Calculated properties

PBE run on Ti2BiKO6 (space group No. 25) finished: computed direct gap Eg,dir = 3.059 eV; vs measured: K0.5Bi0.5TiO3 (alloy, P4mm): optical gap = 3.01 eV (ceramic, direct, UV-visible)
HSE06 run on CdZn2SeTe2 (space group Cm) finished: computed direct gap Eg,dir = 1.657 eV
HSE06@PBE run on Ga2AlN3 (space group P3m1), +0.8% biaxial strain in the (10-10) plane finished: computed direct gap Eg,dir = 3.538 eV; vs measured: Ga2AlN3 (alloy, P63mc): band gap = 4.09 eV (film, photoluminescence peak)
HSEsol run on BiScO3 (space group R3c), at 5 GPa finished: computed direct gap Eg,dir = 4.247 eV
HSE06 run on GaInN2 (space group C2/m), on the lattice of ScInN2 finished: computed direct gap Eg,dir = 1.146 eV; vs measured: In0.5Ga0.5N (alloy, wurtzite, P63mc): band gap = 1.75 eV (film, 295 K, optical absorption)
HSE06@PBE run on LiAlSn2O6 (space group R3), +2.4% biaxial strain in the (0001) plane finished: computed direct gap Eg,dir = 3.922 eV
MS2 run on YScGa4N6 (space group Cm), -0.8% biaxial strain in the (100) plane finished: computed direct gap Eg,dir = 2.837 eV
r2SCAN run on NaLi2F3 (space group Immm), at 6 GPa finished: computed direct gap Eg,dir = 9.115 eV
HSEsol run on ZrSnS4 (space group No. 164) finished: computed direct gap Eg,dir = 2.280 eV
r2SCAN run on Sc2YN3 (space group No. 12) finished: computed direct gap Eg,dir = 0.887 eV
GW (G₀W₀@PBE) run on hexagonal CrSi2, under 4.5 GPa finished: computed direct gap Eg,dir = 0.727 eV; vs measured: CrSi2 (P6222) at ambient pressure: smallest direct gap = 0.67 eV (optical absorption)
LDA run on AlY6N7 (space group No. 12) finished: computed direct gap Eg,dir = 0.714 eV